Calculated properties

- inverse spinel MnCo2O4 (space group Imma): r²SCAN+U cell volume per atom 10 Å³/atom
- NdB6 (space group Pm-3m): PBE cell volume per atom 10 Å³/atom [measured: volume 10.05 Å³/atom (diffraction)]
- Ru2Rb3O8 (space group R-3m): r2SCAN density 4.06 g cm⁻³, E_hull (compound itself excluded from the hull) -28 meV per atom, cohesive energy 4.28 eV per atom, density of states at the Fermi level 0.74 per eV per atom
- HfTe2O6 (space group P2_1/c): PBE cell volume per atom 22 Å³/atom
- Fe2LaAsN (space group Cmcm): r2SCAN calculated E_g 0.0 eV
- IrOsSc2 (space group Fm-3m): r2SCAN calculated E_g 0.0 eV
- Sn3Hf5C (space group P6_3/mcm): r2SCAN E_f -0.6 eV per atom
- K2CaSiO4 (space group I-4): r2SCAN density 2.65 g cm⁻³, E_hull (compound itself excluded from the hull) 43 meV per atom, cohesive energy 5.15 eV per atom